First-principles data

NiPd3Se4 [P42/m, tetragonal] by DFT-r2SCAN -> mean atomic volume 19.4 Å³/atom
Rh5In4Ga [P4/mmm, tetragonal] by DFT-r2SCAN -> mean atomic volume 15.9 Å³/atom
Ti3MnGa2C2 [P3m1, trigonal] by DFT-r2SCAN -> mean atomic volume 13.0 Å³/atom
Ca3PuN4 [P2/c, monoclinic] by DFT-r2SCAN -> mean atomic volume 14.6 Å³/atom
Ru2ZrAl [Fm-3m] by DFT-r2SCAN -> mean atomic volume 15.3 Å³/atom
V6SiSb [Pm-3, cubic] by DFT-r2SCAN -> mean atomic volume 13.8 Å³/atom
C24H18Cl2N4O2 [P-1, triclinic] by r2SCAN+rVV10 -> mean atomic volume 9.9 Å³/atom
CsK2MgBr5 [Immm, orthorhombic] by r2SCAN+rVV10 -> mean atomic volume 34.2 Å³/atom
Ca2InBiAs [P21/m, monoclinic] by r2SCAN+rVV10 -> mean atomic volume 28.1 Å³/atom
LuSi [Cmcm] by DFT-r2SCAN -> mean atomic volume 19.8 Å³/atom
FeMoO4 (ferrous molybdate) [P21/c, monoclinic] by r2SCAN+U -> mean atomic volume 13.5 Å³/atom
C8H4Br6 [P21/c, monoclinic] by r2SCAN+rVV10 -> mean atomic volume 16.6 Å³/atom [measured: volume = 16.89 Å³/atom (100 K, diffraction)]
Ag2CuO2 [Immm] by DFT-r2SCAN -> mean atomic volume 12.9 Å³/atom
MgPdCuSi [F-43m, cubic] by DFT-r2SCAN -> mean atomic volume 13.8 Å³/atom
La3MnPt8 [R3m, rhombohedral] by DFT-r2SCAN -> mean atomic volume 19.3 Å³/atom
C11H8O3 [P-1, triclinic] by r2SCAN+rVV10 -> mean atomic volume 9.1 Å³/atom [measured: volume = 9.92 Å³/atom (273 K, diffraction)]